Computed values

In experiments on NaNbO3 (Pbcm), the smallest direct gap is 4.45 eV (295 K, spectroscopic ellipsometry) and the band gap is 3.48 eV. In experiments on NaNbO3 (orthorhombic, Pbcm), the density is 4.55 g/cm³. HSE06+D3 predicts that ilmenite-type NaNbO3 [R-3] has a theoretical E_g (direct) of 5.79 eV, a theoretical band-gap energy (incl. SOC) of 5.79 eV, a mass per unit volume of 4.41 g cm⁻³ and an energy relative to the most stable decomposition products of 8 meV/atom.

HSE06 gives LaBi2Cu3O3Se3 [Pmmn] a theoretical E_g (direct) of 1.81 eV and a theoretical band-gap energy (incl. SOC) of 1.34 eV.